First-principles data

## trigonal Sr₃O₂Se in P3̄m1, No. 164, at the lattice parameters of Sr₃O₂S
GW (G0W0@LDA) results
calculated smallest direct gap: 3.254 eV

## rhombohedral YAlN₂ in R3̄m, No. 166
GW (G0W0@PBE) results
calculated smallest direct gap: 3.004 eV

## rhombohedral Y₃Sc₄N₇ in R3̄m, No. 166, R3̄m-type order, 43% pairs of dissimilar atoms
HSEsol results
calculated smallest direct gap: 1.684 eV

## tetragonal Pb₂ZrSnO₆ in P4mm, No. 99, (110) in-plane biaxial strain of -0.5%
DFT-PBE results
calculated smallest direct gap: 2.534 eV

## monoclinic Cd₃Hg₂S₂Te₃ in Cm, No. 8, (001) in-plane biaxial strain of -1.5%
DFT-r2SCAN results
calculated smallest direct gap: 0.231 eV

## tetragonal Ge₂ZrTiO₆ in P4/mmm, No. 123
DFT (LDA) results
calculated smallest direct gap: 1.453 eV

## tetragonal LiBGeO₄ in I4̄, No. 82, strained +3% in shear between [110] and [001]
HSE06@PBE results
calculated smallest direct gap: 6.684 eV

## rhombohedral B₅AlN₆ in R3, No. 146
HSE06@PBE results
calculated smallest direct gap: 7.063 eV

## cubic TiSiO₄ in F4̄3m, No. 216
PW91 results
calculated smallest direct gap: 4.093 eV

## cubic BaZrO₃, (110) in-plane biaxial strain of +1.2%
GW (G0W0@PBE) results
calculated smallest direct gap: 4.679 eV
observed: unstrained BaZrO3 (cubic perovskite, Pm-3m): smallest direct gap = 4.89 eV (UV-visible transmittance)

## orthorhombic BiTaO₄ in Cmmm, No. 65
GW (G0W0@PBE) results
calculated smallest direct gap: 2.873 eV
observed: BiTaO4 (P-1): band gap = 3.06 eV (powder, UV-vis diffuse reflectance)

## tetragonal PbLaAlO₄ in I4mm, No. 107
HSE06@PBE results
calculated smallest direct gap: 3.388 eV

## rhombohedral Ge₃Si in R3m, No. 160, -2.25% (0001) biaxial strain, out-of-plane dimension fixed
DFT-PBEsol results
calculated smallest direct gap: 0.615 eV

## cubic BaSrZr₂O₆ in Fm3̄m, No. 225
GLLB-SC results
calculated smallest direct gap: 6.391 eV

## In2GaAlO6 in Cm, -3% uniaxial strain along [010]
DFT (LDA) results
calculated smallest direct gap: 1.498 eV

## hexagonal Ag₃ClBr₂ in P6̄m2, No. 187
HSE06@PBE results
calculated smallest direct gap: 2.179 eV